Q: What does MACE-MPA-0 (machine-learned potential) give for CdMgSSe (P3m1) (+1.5% (112̄0) biaxial strain)?
A: The volume is 27.1 Å³/atom.

Q: What does PBEsol give for ZrTiO₄ (Cmmm) (-2.4% (100) biaxial strain)?
A: The volume is 11.1 Å³/atom.

Task: estimate the SCAN result for spinel MgTi₂O₄ (under 10 GPa).
Answer: volume 10.3 Å³/atom

Measurements on unstrained LaVO3 (Pnma) find a volume of 12.08 Å³/atom (diffraction).
Task: estimate the SevenNet-0 (machine-learned potential) result for orthorhombic LaVO₃ (-1% (001) biaxial strain).
Answer: volume 12.6 Å³/atom

Experimentally, SnO2 (P42/mnm) has a volume of 11.92 Å³/atom (diffraction).
Task: estimate the PBEsol result for SnO₂ (C2/c).
Answer: volume 16.1 Å³/atom

Q: What does PBE+U give for Eu₂CrGa₈ (P4/mmm)?
A: The volume is 20.7 Å³/atom.

In experiments on Rh (Fm-3m), the volume is 13.75 Å³/atom (diffraction).
Q: What does r2SCAN give for fcc Rh?
A: The volume is 14.0 Å³/atom.

Q: What does MACE-MPA-0 (machine-learned potential) give for CdSiP₂ (P4̄m2) (under 2 GPa)?
A: The volume is 21.6 Å³/atom.

Task: estimate the PBE result for BaCo₄In₂Ge₄ (I4̄2m).
Answer: volume 17.6 Å³/atom

Q: What does PBEsol give for CoCuSn8 (C222)?
A: The volume is 22.5 Å³/atom.

Task: estimate the MACE-MPA-0 (machine-learned potential) result for NaMgAlO₃ (C2/c).
Answer: volume 12.0 Å³/atom

Task: estimate the PBE result for Hf₃ZrO₈ (C2/m) (-3% (001) biaxial strain).
Answer: volume 12.3 Å³/atom